fcc Au(111) (14.2 Å thin film) was studied in DFT (PBEsol), where its calculated band gap equals 0.00 eV. In experiments on bulk Au (Fm-3m), the band gap is 0 eV (a metal, no gap). Within DFT (PBEsol), Ti2SiGe (space group C2/m) is found to have a DOS within ~0.2 eV of EF of 0.546 states/eV per atom and an average vF of 3.374 10⁵ m/s. Within RPBE, the (100) surface of FeB-type HfSi (space group Pnma) (13.8 Å film) is found to have a DOS within ~0.2 eV of EF of 0.433 states/eV per atom. Within r2SCAN+D3(BJ)-ATM, a (100)-oriented surface of Ga2AlAs3 (gallium aluminum arsenide) (space group Imm2) (4.0 Å thin film) is found to have a valence band maximum below the vacuum level of 5.60 eV. Ni6AsP2 (space group P-6) was studied in DFT (PBEsol), where its mass per unit volume equals 8.048 g/cm³, its mean nearest-neighbour (NN) spacing equals 2.271 Å, its lattice constant a equals 5.900 Å, its lattice constant c equals 3.348 Å, its mean interatomic distance between phosphorus and its 9 nearest neighbouring atoms equals 2.293 Å and its mean interatomic distance between arsenic and its 9 nearest neighbouring atoms equals 2.474 Å. ferroelectric LiNbO3(11-20) (space group R3c) (5.1 Å thin film) was studied in HSE06@PBE, where its electron affinity equals 2.01 eV. Measurements on LiNbO3 (R3c) find an electron affinity of 1.5 eV. BrMnS2Sb(010) (space group C2/m) (3.8 Å thin film) was studied in DFT (PBE), where its valence band maximum below the vacuum level equals 5.37 eV. Within DFT (r2SCAN), a (111)-oriented surface of Cs2SnI6 (cesium tin iodide) (space group Fm-3m) (6.7 Å thin film) is found to have a γ_surf of 0.07 J/m2. AlB2-type B2Mg (space group P6/mmm) was studied in PBE+D3, where its DOS within ~0.4 eV of EF equals 0.216 states/eV per atom. An Au dopant on a Ge site (Au_Ge) in GeSb2Te4 (space group R-3m) (substitution level 1/4) was studied in DFT (PBE) (remark: doubtful: it includes the strain energy of another functional's geometry), where its energy of substitution equals 0.24 eV. Within DFT (PBE), a neutral Li interstitial in Na6Cl5I (space group Cmmm) (24-atom cell, from the pure elements) (remark: doubtful: it includes the strain energy of another functional's geometry) is found to have an E_form of 1.98 eV. An In dopant on an Al site (In_Al) in cubic Laves phase Al2Ca (substitution level 1/16) was studied in DFT (PBEsol), where its lattice constant a equals 7.975 Å, its avg. dopant–NN distance (6 neighbors) equals 2.886 Å and its volume change per atom equals 1.434 %. Within DFT (LDA), a (11-20)-oriented surface of InGaAl3As5 (indium gallium aluminum arsenide) (space group R3m) (4.1 Å thin film) is found to have an electron affinity of 3.91 eV. Within DFT (LDA), InGaSe2 (indium gallium selenide) (space group P-3m1) (remark: doubtful: the gap is so narrow that the bands may be inverted) is found to have an electron band mass of 0.05 m0. GeN2OSi(010) (space group Cc) (11.3 Å thin film) was studied in DFT (LDA), where its calculated band gap equals 2.43 eV. Within MACE-MPA-0 (machine-learned potential), a neutral O interstitial defect (O_i) in hexagonal Cl3La (space group P6_3/m) (24-atom supercell, La-rich conditions) is found to have an E_form of 0.24 eV.